Compound; Symmetry; Case; Method; Remark; Result; experiment
In3GaAl2P6; Pm, monoclinic; neutral P vacancy defect (site 2 of 6), 24 atoms/cell; LAK; doubtful; "net spin magnetisation per cell 0.333 Bohr magnetons; largest local spin magnetic moment μ_spin 0.062 Bohr magnetons"; -
Bi3Te4; R-3m, rhombohedral; -; v2-sregTM; doubtful; mean density of states in a window of roughly ±0.2 eV centred on EF 0.472 states/eV per atom; -
Rb2NaYCl6; Fm-3m, cubic; -; WC; -; theoretical band-gap energy 5.07 eV; -
Mn2CoAl; P4mm, tetragonal; Ni on the Co site, 1 out of 8; DFT (r2SCAN); -; energy of substitution -0.34 eV; -
TiO (titanium(II) oxide); P-62m, hexagonal; Mg on the Ti site (6-fold site), 1 out of 18; GFN1-xTB (tight binding); -; mean density of states in a window of roughly ±0.4 eV centred on EF 1.148 states/eV per atom; -
Sc4In3N7; Imm2; neutral H interstitial, 28-atom cell; DFT-PBEsol; doubtful; "net spin magnetisation per cell 0.189 Bohr magnetons; largest local spin magnetic moment μ_spin 0.019 Bohr magnetons"; -
In5Al; Cmmm, orthorhombic; -; BEEF-vdW; -; theoretical band-gap energy 0.00 eV; -
RhCo4Pt3; C2/m; -; DFT-PBEsol; -; "mean density of states in a window of roughly ±0.2 eV centred on EF 0.973 states/eV per atom; spin polarisation in the vicinity of the Fermi level -38.64 %; G_VRH 112.6 GPa; polycrystalline Young's modulus (Hill) 294.4 GPa; largest local spin magnetic moment μ_spin 1.878 Bohr magnetons; νH 0.307"; -
Sr2CaAg3; P-3m1, trigonal; -; DFT-PBEsol; -; mean density of states in a window of roughly ±0.4 eV centred on EF 0.694 states/eV per atom; -
Ni4AuS8; F-43m, cubic; Fe on the Au site, 1 out of 4; SevenNet-l3i5 (machine-learned potential); -; energy of substitution -1.49 eV; -
Cu8Ge; I4/mmm; Co substituting for Cu (next to 10 Cu and 2 Ge), 1 in 24; DFT-PBEsol; -; "mean density of states in a window of roughly ±0.4 eV centred on EF 0.372 states/eV per atom; spin polarisation in the vicinity of the Fermi level -6.36 %"; -
ordered Mg0.5Cd0.25Zn0.25Te; Pmm2, orthorhombic; neutral antisite Zn on the Te sublattice (next to 2 Cd and 2 Mg), 32 atoms/cell; hybrid DFT (HSE06); -; "average outward displacement of the defect's nearest neighbors -0.126 Å; maximum displacement of a host atom from its unrelaxed position 0.886 Å"; -
RbNdS2; R-3m, rhombohedral; (11-20) face, 4.1 Å thick; HSEsol; -; magnetic moment 0.75 μB/atom; -
B2 NiMn; -; -; MEAM (force field); -; V/N 11.7 Å^3/atom; volume 13.23 Å³/atom (diffraction)
Y4AgIn; P4/mmm, tetragonal; -; DFT (r2SCAN); -; mean density of states in a window of roughly ±0.2 eV centred on EF 1.256 states/eV per atom; -
CaAg2Zn2; I4/mmm, tetragonal; (100) face, 8.2 Å thick; hybrid DFT (HSE06); doubtful: it includes the strain energy of another functional's geometry; surface energy σ 0.76 J/m²; -
wadsleyite (dimagnesium silicate); -; Fe on the Mg site (site 2 of 3), 1 out of 16; v2-sregTM; -; "net spin magnetisation per cell 3.989 Bohr magnetons; largest local spin magnetic moment μ_spin 3.571 Bohr magnetons"; -
SrZnBiH; P3m1, trigonal; (11-20) face, 6.7 Å thick; optB88-vdW; -; theoretical band-gap energy 1.26 eV; -
Lu2Cu2In; P4/mbm, tetragonal; (100) face, 10.9 Å thick; DFT (r2SCAN); -; "mean nearest-neighbour distance 2.669 Å; z_max − z_min of the slab's atomic positions 9.462 Å; shortest nearest-neighbor distance 2.459 Å"; -
CrCuAl; P4/nmm; Ga substituting for Al, 1 in 8; DFT (r2SCAN); -; mean density of states in a window of roughly ±0.4 eV centred on EF 0.407 states/eV per atom; -
MgHf2Pd9; P4/mmm, tetragonal; neutral antisite Pd on the Hf sublattice, supercell size: 24 atoms, reference: pure elements; MACE-MPA-0 (machine-learned potential); -; E_f 3.62 eV; -
MnFe4Ni15; P4/mmm, tetragonal; Cu on the Fe site (site 2 of 2), 25% Cu substitution; hybrid DFT (HSE06); -; "mean density of states in a window of roughly ±0.4 eV centred on EF 0.203 states/eV per atom; spin polarisation in the vicinity of the Fermi level 0.39 %; net spin magnetisation per cell 25.71 Bohr magnetons; largest local spin magnetic moment μ_spin 3.966 Bohr magnetons"; -
PbSn3S4; Pm, monoclinic; neutral interstitial Pb, supercell size: 32 atoms, reference: pure elements; rVV10; -; E_f 2.78 eV; -
La4GeTe3; Cmmm, orthorhombic; S on the Te site (site 2 of 2), 1 out of 12; PET-OMat-S (machine-learned potential); -; energy of substitution -0.95 eV; -